Computed values

[HSE] BeMnS2 (I-42d): calculated Eg (direct) = 3.886 eV, mh* (harmonic average over directions) = 0.742 mₑ, largest local magnetic moment (spin contribution) = 4.405 μB, median photon energy of the optical transitions = 8.472 eV
[r2SCAN+D4] Ca2Al2Te5 (P-3m1), -0.8% biaxial strain in the (0001) plane: calculated Eg (direct) = 0.872 eV
[r2SCAN-L] ZrPt2SSe5 (P3m1): calculated Eg (direct) = 0.860 eV
[RS-DDH] Mg2Ga2O5 (P63/mmc), on the lattice of Mg2In2O5: calculated Eg (direct) = 3.408 eV, median photon energy of the optical transitions = 9.606 eV
[RS-DDH] GeS2 (I-42d), uniaxial strain ε = +3% along [001]: calculated Eg (direct) = 4.135 eV
[HSE] In3Ga3P2As4 (P3m1), +1.6% biaxial strain in the (11-20) plane: calculated Eg (direct) = 0.577 eV
[rev-vdW-DF2] CdB2O4 (I4/m): calculated Eg (direct) = 3.431 eV
[evGW0@r2SCAN] TaF3Br (C2/m): calculated Eg (direct) = 4.851 eV
[optB88-vdW] C8H4N2 (P2_1/c), under 2 GPa pressure: calculated Eg (direct) = 3.075 eV
[PBEsol+D3] rhombohedral S, +2.25% biaxial strain parallel to (0001), zero out-of-plane strain: calculated Eg (direct) = 2.359 eV
[r2SCAN0] C2N2Se (Pbca): calculated Eg (direct) = 5.665 eV
[mBJ] ordered InTe0.5Se0.5 (Fmmm): calculated Eg (direct) = 0.335 eV
[WC] BeTe (F-43m), +1.2% uniaxial strain along [110]: calculated Eg (direct) = 3.519 eV; vs experiment: unstrained BeTe (F-43m): smallest direct gap = 4.2 eV
[DD-RSH-CAM] C4H4O2 (P2_1), +3% biaxial strain parallel to (001), zero out-of-plane strain: calculated Eg (direct) = 7.776 eV
[GGA-PBEsol] tetragonal SrTiO3, -3% biaxial strain parallel to (001), zero out-of-plane strain: calculated Eg (direct) = 2.193 eV; vs experiment: unstrained SrTiO3 (perovskite, I4/mcm): band gap = 3.26 eV (single crystal, 3 K, optical absorption)
[OFR2] wurtzite CdSe (P63mc), +1.2% uniaxial strain along [1-100]: calculated Eg (direct) = 0.780 eV; vs experiment: unstrained CdSe (hexagonal, P63mc): band gap = 1.74 eV
[EV93] YbI2 (Pnnm), applied [001]–[100] shear of +3.6% (remark: 4f levels left out): calculated Eg (direct) = 4.184 eV
[GW (G₀W₀@HSE06)] ordered SnSe0.5Te0.5 (Pmn2_1), uniaxial strain ε = +0.8% along [100]: calculated Eg (direct) = 1.144 eV
[GW (G₀W₀@r2SCAN)] Te2SeSO8 (Cm): calculated Eg (direct) = 4.806 eV
[r2SCAN0] PbHg3Te4 (P-43m): calculated Eg (direct) = 1.783 eV
[B3PW91] CdGa4Se7 (C2/c): calculated Eg (direct) = 1.281 eV
[r2SCANh] Cs2NiBi2 (Cmcm): calculated Eg (direct) = 1.134 eV
[HSE06+D3] C8H8N18O8 (P-1): calculated Eg (direct) = 2.967 eV, mh* (harmonic average over directions) = 5.327 mₑ
[HSE] PbMoO4 (I4_1/a), under 16 GPa pressure: calculated Eg (direct) = 3.094 eV, mh* (harmonic average over directions) = 0.952 mₑ